{"compound": "Ir₄NiPd₃Si₄", "space_group": "I4̄2m, tetragonal", "method": "HSE12", "volume [Å³ per atom]": 13.6}
{"compound": "Al₃CoPt₂", "space_group": "P4/mmm, tetragonal", "system": "uniaxial strain ε = -1.5% along [110]", "method": "HSE06", "volume [Å³ per atom]": 13.2}
{"compound": "CaCu₅", "space_group": "F4̄3m, cubic", "method": "rSCAN", "volume [Å³ per atom]": 14.4}
{"compound": "Ge₃Sn₁₁", "space_group": "R3m, rhombohedral", "method": "GFN1-xTB (tight binding)", "volume [Å³ per atom]": 31.6}
{"compound": "Hg₄MgS₅", "space_group": "I4̄m2, tetragonal", "method": "BLYP+D3(BJ)", "volume [Å³ per atom]": 24.9}
{"compound": "InLaS₂", "space_group": "R3m, rhombohedral", "method": "PBEsol", "volume [Å³ per atom]": 27.7}
{"compound": "CuAu-ordered CuInS₂", "system": "biaxially strained by +3% in the (100) plane", "method": "PBEsol", "volume [Å³ per atom]": 21.5, "experimental value": "unstrained CuInS2 (I-42d): volume = 21.22 Å³/atom (diffraction)"}
{"compound": "Al5As2Sb3", "space_group": "R-3m", "method": "r2SCAN", "volume [Å³ per atom]": 21.3}